Co1 Cr1 F6 Rb1 (F-43m) | r2SCAN meta-GGA | volume 14 Å3/atom
F4 Li1 Mo1 (Pbcn) | r2SCAN+U (remark: the magnetic order is undecided) | maximum local magnetic moment 1.71 μB | spontaneous magnetization 0.00 T | E(lowest non-FM order) − E(FM) -0.3 meV per magnetic atom
As2 Mn3 O2 Sr2 (I4/mmm), double counting: following, kelvin: 600 | PBEsol+DMFT at 600 K, paramagnetic | paramagnetic DFT+DMFT gap 1.2 eV | largest long-lived local moment along one axis in paramagnetic DMFT 4.7 μB | largest instantaneous local magnetic moment along one axis from DMFT 4.76 μB
F4 Ni1 Pd1 (P-421m) | r2SCAN+U | max. AM spin splitting 0.33 eV | mean altermagnetic band splitting 0.046 eV | stabilization energy of the best altermagnetic state over the best non-altermagnetic state 5.4 meV per magnetic atom
Ca6 Cu1 P1 Pb2 (P21/c) | GGA-PBE | magnetic moment 0.0 μ_B/atom
NaBC4N4 (Fd-3m) | r2SCAN meta-GGA | formation enthalpy 0.0 eV/atom
Tl2MnCl6 (Fm-3m) | GGA-PBE | calculated bandgap energy 1.4 eV
MnCl2 (I-42d) | r2SCAN+U | volume 28 Å3/atom
Li3 Nb1 Se4 (P-43m) | HSE06 hybrid DFT | volume 31 Å3/atom
Al1 Li3 P2 (Cmce) | r2SCANh | calculated bandgap energy 2.4 eV [measured: band gap 2.75 eV (orthorhombic, approximate value)]
Co1 Fe2 K2 O6 (C222) | r2SCAN+U | magnetic moment 0.0 μ_B/atom
Mg2 N3 Nb1 (C2/c) | r2SCAN meta-GGA | magnetic moment 0.0 μ_B/atom
Ag1 Au4 I5 (P-421m), element: I | r2SCAN+rVV10 | V_zz(I) -57.97 10²¹ V/m² | field-gradient asymmetry (V_xx − V_yy)/V_zz at the I nucleus 0.70 | C_Q(¹²⁷I) 964.3 MHz | highest ν_NQR(¹²⁷I) 268.3 MHz
B2 ScZn | r2SCAN meta-GGA | formation enthalpy -0.4 eV/atom [measured: formation enthalpy -83 kJ/mol, or -0.4301 eV/atom (298 K, high-temperature direct synthesis calorimetry)]
Cs3 F1 Pt1 (R-3c) | r2SCAN+rVV10 | formation enthalpy -1.2 eV/atom
Cl5 Mn4 N1 (C222) | r2SCAN+U+rVV10 | magnetic moment 0.0 μ_B/atom